DFT results

crystal & symmetry & system & functional & calculated E$_{gap}$ [eV] & experiment \\
\hline
AlInN$_4$ScY & Cm & (1,1) superlattice & r²SCAN & 1.86 & - \\
ZrSnSSe3 & P3m1 & 2 + 2 superlattice & HSE06@PBE & 1.05 & - \\
BiSbSnTe$_4$ & - & two-dimensional crystal, bilayer, parallel stacking, Te over Sb & rev-vdW-DF2 & 0.53 & - \\
KNaNbO$_6$Ta & R3 & (2,2) superlattice & HSE06@PBE & 4.09 & - \\
BiPt$_2$Sn & P$\bar{6}$m2 & - & r²SCAN & 0.00 & - \\
hexagonal Br$_3$CdCs & - & - & PBE & 2.99 & optical gap = 4.1 eV (experimental value quoted from earlier work) \\
Pd2BiAsBr2 & No. 4 & - & PW91 & 0.00 & - \\
Br$_3$CdCl$_3$Cs$_2$Pb & R3m & (1,1) superlattice & PBE0@PBE & 3.67 & - \\